Computed values

## InSbSe [Cm], Te substituting for Se (site 2 of 2), 1 in 12
evGW@r2SCAN results
calculated widest gap near the Fermi level: 1.882 eV
calculated gap between filled and empty levels: 1.882 eV

## Ta2Nb4As3P3 [Cm], neutral Ta vacancy (next to 2 As and 4 P), 36-atom cell
HSE12 results
density of states within about 0.4 eV of the Fermi level: 0.239 states/eV per atom

## AsLiSSe [Cm, monoclinic], (010) surface, 7.9 Å thick film
PET-OMat-S+D3(BJ) (machine-learned potential) results
surface energy: 0.44 J/m2

## AsIn4NP2 [P1, triclinic], Ru_In (site 3 of 4), 1 of 16 replaced
DFT-r2SCAN results
lattice constant a: 4.114 Å
lattice constant b: 6.967 Å
lattice constant c: 6.965 Å
mean distance from the doped site to its 4 nearest neighbours: 2.129 Å
change in volume per atom: -0.112 %

## Ti2CoIr3 [R-3m]
MACE-MPA-0 (machine-learned potential) results
elastic Debye temperature: 333.2 K

## ordered Mg0.4Cd0.2Zn0.4Se [I-4m2, tetragonal], (100) surface, 8.2 Å thick film
DFT-HSE06 results
electron affinity: 3.57 eV

## Ta3Nb2VC6 [C2/m], neutral Nb vacancy, 36-atom cell
DFT-PBEsol results
density of states within about 0.4 eV of the Fermi level: 0.345 states/eV per atom

## ClIOPb2 [C2/m, monoclinic], S_O, 1 of 6 replaced
SevenNet-0 (machine-learned potential) results
substitution energy: 1.59 eV

## BaCuSn [P-6m2, hexagonal], Ni_Cu, 1 of 8 replaced
DFT (LDA) results
remark: doubtful: it includes the strain energy of another functional's geometry
substitution energy: 0.17 eV

## Fe2La [Fd-3m, cubic]
DFT-r2SCAN results
density of states within about 0.4 eV of the Fermi level: 0.840 states/eV per atom
spin polarisation near the Fermi level: -40.63 %
largest spin moment on one atom: 2.667 μB

## Cu2La2O5 [Pbam, orthorhombic], Ta_Cu, 1 of 8 replaced
DFT-PBEsol results
substitution energy: -5.37 eV

## K2PbMo2O8 [R-3m]
r2SCAN+rVV10 results
calculated band gap: 3.77 eV

## ordered LaPdSi1.5Ge0.5 [Amm2, orthorhombic]
SCAN+rVV10 results
calculated band gap: 0.00 eV

## Mg5SrZn2 [Immm, orthorhombic], Ag_Mg (10-fold site), 1 of 15 replaced
DFT-r2SCAN results
lattice constant a: 4.258 Å
lattice constant b: 8.247 Å
lattice constant c: 10.64 Å
mean distance from the doped site to its 10 nearest neighbours: 2.982 Å
change in volume per atom: -1.767 %

## Ca2IrInN [P4/mmm], O substituting for N, 1 in 6
SevenNet-0 (machine-learned potential) results
substitution energy: -1.56 eV

## O5SrTiV [C2/c, monoclinic], neutral Va_V, calculated in a cell of 32 atoms
AM05 results
density of states within about 0.4 eV of the Fermi level: 0.198 states/eV per atom
net spin moment of the cell: 0.001 μB
largest spin moment on one atom: 0.000 μB

## MgRu2Sn2 [P4/mbm, tetragonal]
MACE-MPA-0 (machine-learned potential) results
remark: without LO-TO splitting
highest zone-center phonon frequency: 214 cm-1

## BiSb3Y4 [Pm-3m, cubic], As_Bi, 1 of 4 replaced
DFT-HSE06 results
calculated gap between filled and empty levels: 0.000 eV

## Ag6Ba2In [P-3m1, trigonal], (10-10) surface, 10.9 Å thick film
mBEEF results
remark: doubtful: it includes the strain energy of another functional's geometry
surface energy: 0.42 J/m2

## MgO3Zn2 [P-3m1, trigonal], (11-20) surface, 7.5 Å thick film
optB88-vdW results
electron affinity: 4.28 eV

## chalcopyrite CuInSe2, Be_Cu, 10% Be substitution
DFT-HSE06 results
calculated widest gap near the Fermi level: 0.782 eV
calculated gap between filled and empty levels: 0.000 eV
experimental value: undoped CuInSe2 (I-42d): band gap 1.05 eV (optical absorption)

## As2NiSrV [I-4m2, tetragonal], neutral H_i, calculated in a cell of 25 atoms
AM05 results
density of states within about 0.4 eV of the Fermi level: 0.550 states/eV per atom
spin polarisation near the Fermi level: 36.58 %
net spin moment of the cell: 5.533 μB
largest spin moment on one atom: 1.310 μB

## HgZn2S3 [Cmc21], (010) surface, 10.2 Å film
Stillinger-Weber (force field) results
surface energy: 0.97 J/m2

## Ga3Al3N5P [Cm]
DFT-PBEsol results
density of states within about 0.4 eV of the Fermi level: 0.029 states/eV per atom

## Se4SnZr [Imm2, orthorhombic], 2D sheet, number of layers: 1
vdW-DF-cx results
remark: doubtful: it includes the strain energy of another functional's geometry
formation energy: -0.78 eV/atom

## AgLa8Sn2 [C2/m, monoclinic], (100) surface, 9.4 Å thick film
r2SCAN+rVV10 results
work function: 3.10 eV

## ordered Sn0.8Ge0.2Se [I4, tetragonal], (110) surface, 13.1 Å thick film
MVS results
electron affinity: 3.49 eV

## CFeLaN [P4/nmm, tetragonal], (100) surface, 9.0 Å thick film
r2SCAN+rVV10 results
density of states within about 0.2 eV of the Fermi level: 0.426 states/eV per atom

## Ge2PdRhSr [I-4m2, tetragonal]
DFT-r2SCAN results
lattice constant a: 4.266 Å
lattice constant c: 10.67 Å

## Fe2Co3Ni2 [C2/m], (100) surface, 3.8 Å film
EAM (force field) results
surface energy: 2.11 J/m2

## Ca2Ga2O5 [Ima2, orthorhombic], Zr_Ga (4-fold site), 1 of 8 replaced
DFT-r2SCAN results
remark: doubtful
substitution energy: -1.06 eV

## D03 Fe3Si, Ni_Si, 1 of 8 replaced
PBEsol+DMFT results
largest lasting moment of a d shell in the paramagnet: 2.334 μB
largest instantaneous moment of a d shell: 2.608 μB